| compound | symmetry | system | measured | theory | theoretical band gap Eg [eV] |
|---|---|---|---|---|---|
| monoclinic Na₄SeS₅ | Cm, monoclinic | - | - | HSE03 | 1.78 |
| cubic Si₃Ge₅ | P-43m, cubic | - | - | LDA | 0.47 |
| monoclinic HfZr₂S₆ | C2/m, monoclinic | 2D sheet, 2-layer slab | - | HSE06@PBE | 1.98 |
| cubic SrBi₃ | Pm-3m, cubic | (1 1 1)-oriented surface, film thickness 8.6 Å | bulk SrBi3 (L1_2, Pm-3m): band gap 0 eV (a metal, no gap) | vdW-DF-cx | 0.00 |
| InAl₃ | - | (0001) surface slab, ~8 Å thick | - | PBE | 0.00 |
| InAlPAs | R3m | (11-20) surface, 8.1 Å film | - | HSE06 | 1.94 |
| trigonal CaZn₂As₂ | P-3m1, trigonal | (10-11)-oriented surface, film thickness 12.9 Å | - | PW91 | 0.93 |
| K3NaTe2O8 | P-3m1 | - | - | PBEsol | 2.47 |
| cubic Sn₃Si₅ | P-43m, cubic | - | - | HSE06 | 1.01 |
| trigonal Ga₂BAl₃N₆ | P31m, trigonal | - | - | PBE0@PBE | 5.44 |
| trigonal WSeTe | P-3m1, trigonal | 2D sheet, 2-layer slab | - | rev-vdW-DF2 | 0.84 |
| Li6Sb2Se3S3 | P1 | - | - | HSE03 | 2.36 |
| NbWMoSi6 | Fmm2 | (100) surface, 9.1 Å film | - | PW91 | 0.00 |
| orthorhombic SnO | Pnma, orthorhombic | 2D sheet, 2-layer slab | SnO (P4/nmm): optical gap 4.2 eV (nanostructure, 1 layer, electron energy-loss onset) | HSE06 | 2.95 |
| orthorhombic GaAl₂Sb₂As | Imm2, orthorhombic | (1 0 0)-oriented surface, film thickness 4.3 Å | - | HSE06@PBE | 2.17 |
| InGaAlAs3 | Imm2 | - | - | HSE06@PBE | 1.21 |
| thorite (ThSiO₄) | - | (1 1 0)-oriented surface, film thickness 7.6 Å | - | HSE06 | 5.67 |
| galena (PbS) | Fm-3m | (110) surface, 10.6 Å film | bulk PbS (cubic, Fm-3m): band gap 0.41 eV (298 K) | r2SCAN | 0.28 |
| orthorhombic CoAgSn₂ | Pmn2₁, orthorhombic | (1 0 0)-oriented surface, film thickness 5.8 Å | - | r2SCAN | 0.00 |
| rhombohedral CdZnSe₂ | R3m, rhombohedral | - | CdZnSe2 (alloy, F-43m): band gap 2.1 eV (experimental value quoted from Adachi's 2009 compilation) | HSE06 | 1.60 |
| rhombohedral Ga₂PSb | R3m, rhombohedral | - | - | PBE | 0.00 |
| monoclinic Al₂GeSiO₇ | Cm, monoclinic | (0 1 0)-oriented surface, film thickness 11.8 Å | - | PBE0@PBE | 5.59 |
| monoclinic HfSSe | P2₁/m, monoclinic | 2D sheet, 1-layer-thick film | - | PBE+D3(BJ) | 0.76 |
| InGaS₂ | - | 2D sheet | - | HSEsol | 2.96 |